DFT results

crystal & space group & case & method & result & measured \\
\hline
lithium yttrium selenide (LiYSe2) & P4/mmm & - & PBEsol on HSE06 bands with spin–orbit coupling & directionally averaged electron mobility at 300 K 48.87 cm2/V·s; ab-plane electron mobility μe at T = 300 K 69.25 cm2/V·s; electron mobility along the c axis at 300 K 8.100 cm2/V·s & - \\
CaScCu2Ga2 & P-3m1 & - & DFT (PBEsol) & c33 105.1 GPa; c44 32.74 GPa; isotropically averaged Drude plasma energy 4.505 eV; in-plane Drude plasma frequency 4.724 eV; Drude plasma energy ħω_p along the c axis 4.034 eV; directionally averaged resistivity–mean free path product 14.89 10⁻¹⁶ Ω m² & - \\
K2LiInF6 & Fm-3m & - & r2SCAN meta-GGA & computed band gap Eg 6.49 eV & - \\
TiSiO4 & Cmmm & external pressure of 20 GPa & r2SCAN meta-GGA & softest optical mode frequency at q = 0 (negative if unstable) 119.5 1/cm & - \\
potassium sodium aluminum silicide (KNaAl2Si2) & P4mm & - & DFT-LDA & atomic volume 21.9 Å³/atom & - \\
CdGa2Se2Te2 & C2 & - & DFT (PBEsol) & atomic volume 28.4 Å³/atom & - \\
chalcostibite CuSbS2 & Pnma & -1.5% biaxial strain in the (001) plane & DFT (PBEsol) & softest optical mode frequency at q = 0 (negative if unstable) 30.12 1/cm; isotropic average of the lattice thermal conductivity tensor at 300 K 3.347 W/mK; average κL at 300 K (isotopically pure) 3.359 W/mK & unstrained CuSbS2 (Pnma): thermal conductivity 1.5 W/(m K) (300 K) \\
ZrAgZn2 & F-43m & - & PBEsol+SOC & atomic volume 16.5 Å³/atom & - \\